formula & space group & system & theory & computed band gap [eV] & experiment \\
\hline
LaYO3 & P-3m1 & - & GGA-PBE & 3.98 & - \\
CsLiTa2O6 & R3m & - & GGA-PBE & 2.93 & - \\
GaAl2N3 & Cm & - & GLLB-SC & 4.95 & GaAl2N3 (alloy, P63mc): band gap 4.87 eV (film, optical transmittance and reflectance) \\
YLuAl2O6 & P-3m1 & - & revPBE & 3.71 & - \\
Li2AuSn & F-43m & under 1.5 GPa & optB88-vdW & 0.00 & - \\
B2 cesium chloride & - & - & GW (G₀W₀@PBE) & 7.91 & band gap 8.3 eV \\
Zr2TiSnS8 & C2/m & C2/m order with 33% unlike pairs & HSE & 1.09 & - \\
TaNbO5 & Pmc2_1 & uniaxial strain ε = -0.75% along [010] & HSE06@PBE & 4.55 & - \\
In3GaP3As & R3m & - & GGA-PBE & 0.15 & - \\
bismuth selenide (Bi2Se3) & C2/c & - & r²SCAN & 0.81 & Bi2Se3 (phase not stated): band gap 0.3 eV (approximate value) \\
ordered In0.5Ga0.5N & P3m1 & - & GGA-PBE & 0.37 & In0.5Ga0.5N (alloy, wurtzite, P63mc): band gap 1.75 eV (film, 295 K, optical absorption) \\
cubic SrTiO3 & Pm-3m & - & GW (G₀W₀@PBE) & 3.31 & band gap 3.2 eV (cubic perovskite) \\
ordered HgS0.5Se0.5 & P3m1 & uniaxial strain ε = +1% along [0001] & GGA-PBEsol & 0.00 & - \\
SrZrPt2Bi2 & R3m & +0.75% equibiaxial strain in (0001) & RPBE & 0.00 & - \\
PdPt & R-3m & keeping the PdNi lattice & GGA-PBEsol & 0.00 & - \\
Sb2AlP2As & P3m1 & - & LAK & 0.00 & - \\
CsSr2AsCl2 & P-6m2 & - & GW (G₀W₀@PBE) & 1.07 & - \\
Ti3Hf2C2N3 & Imm2 & -1% biaxial strain in the (001) plane & LDA & 0.00 & - \\
La2RuAlO6 & I4/m & +1.5% equibiaxial strain in (001) & GGA-PBE & 0.00 & - \\
hexagonal yttrium orthoaluminate & - & - & MS2 & 3.85 & - \\
InGa2P3 & Cc & - & HSE06@PBE & 2.23 & - \\
AuAg2Cl3 & Cmcm & - & PBE0@PBE & 1.90 & - \\
ordered Ta0.2Nb0.8C & P-6m2 & keeping the TaNb4N5 lattice & optB88-vdW & 0.00 & - \\
Al3PAs2 & Cc & - & HSE06@PBE & 2.17 & - \\
α-Ga2O3 & R-3c & at 3 GPa & HSE06@PBE & 4.61 & Ga2O3 (α, corundum, R-3c) at ambient pressure: band gap 5.1 eV \\
Al5InGa2Sb2As6 & Pm & uniaxial strain ε = -2% along [010] & HSEsol & 1.29 & - \\
InScO3 & P63/mmc & - & rev-vdW-DF2 & 2.42 & - \\
YScAl2O6 & P-3m1 & biaxially strained by +2.4% in the (10-10) plane, cell otherwise fixed & HSE & 5.34 & - \\
vanadyl phosphate (VPO5) & C2/c & - & HSE03 & 2.11 & - \\
Ge3Pb5O8 & Imm2 & - & HSE & 1.40 & - \\
LiInSn2O6 & Pmm2 & - & PBE0@PBE & 3.14 & - \\
GePb3C3Sn & Pm & +2% biaxial strain in the (100) plane & GGA-PBE & 0.00 & - \\